First-principles data

In the lab, NiSi2 (Fm-3m) shows a plasma energy of 4.6 eV. We ran GGA-PBEsol on fluorite-type NiSi2 and found that its DOS within ~0.2 eV of E_F is 0.298 states/eV per atom, its average v_F is 6.585 10⁵ m/s, its intraband plasma frequency ω_p (isotropic average) is 5.542 eV and its ⟨ρλ⟩ (orientational average) is 12.83 10⁻¹⁶ Ω m². When HfTiNbGe (P4mm) (on the lattice of HfTiNbSn) is calculated with r²SCAN+SOC, the DOS within ~0.2 eV of E_F is 0.769 states/eV per atom and the average v_F is 3.204 10⁵ m/s.